Calculated properties

| Compound | Space group | Theory | Remark | Result | expt. |
|---|---|---|---|---|---|
| Co3Al2Si3O12 | Ia-3d | DFT (PBEsol) | - | computed smallest valence-to-conduction band separation at the same k-point 0.85 eV | - |
| calcia | - | DFT (PBEsol) | - | elastic stiffness coefficient c33 228 GPa; elastic stiffness coefficient c44 77.3 GPa; elastic stiffness coefficient c66 77.3 GPa | C44 = 80.6 GPa (lime, single crystal, 298 K) |
| aluminium arsenide | - | vdW-DF2 | without LO-TO splitting | maximum zone-center phonon frequency (no LO-TO splitting) 329 cm^-1 | highest zone-centre phonon = 363 cm⁻¹ (zinc blende, Raman) |
| dilead trioxide | P21/c | vdW-DF-cx | - | E_f -1.03 eV atom⁻¹ | formation enthalpy = -491.7 kJ/mol (298 K) |
| β-GaS | P63/mmc | PBEsol, Reuss's bound, as under hydrostatic pressure | - | K0 10 GPa | bulk modulus = 37 GPa |
| rhombohedral KIO3 | R3m | revPBE+D3 | of the electrons alone, at long wavelengths | RI 1.93; Δn 0.148 | KIO3 (P1): refractive index = 1.6959 (at 589 nm, least principal value) |
| monazite-type cerium orthophosphate | - | DFT (PBE) | - | computed smallest valence-to-conduction band separation at the same k-point 0.23 eV | - |
| zinc-blende boron nitride | - | PBE0 | - | average volume per atom 5.8 Å³ per atom | volume = 5.91 Å³/atom (diffraction) |